With r2SCAN meta-GGA, we obtain for CaScAu$_2$Ga$_2$ (P-3m1, no. 164) a unit-cell edge length a of 4.473 Å, a lattice constant c of 6.968 Å, a density of 8.505 g/cm3, a ⟨d$_{NN}$⟩ of 2.761 Å, a shortest bond length from Sc to its first coordination sphere of 2.960 Å and a distance from Sc to its farthest first-shell neighbor of 2.971 Å. With BEEF-vdW, we obtain for Ca$_3$InO (Pm-3m, no. 221) (remark: without LO-TO splitting) a maximum zone-center phonon frequency (no LO-TO splitting) of 255 cm⁻¹. Calculations on cassiterite (SnO$_2$) with PET-OMat-S (machine-learned potential) yield an average volume per atom of 12.6 Å^3/atom. In the lab, it shows a volume of 11.97 Å³/atom (diffraction). With DFT (PBEsol), we obtain for BaSrHfPtO$_6$ (Cm, no. 8) an average high-frequency dielectric constant of 5.737 and a polarization-averaged long-wavelength refractive index of 2.395.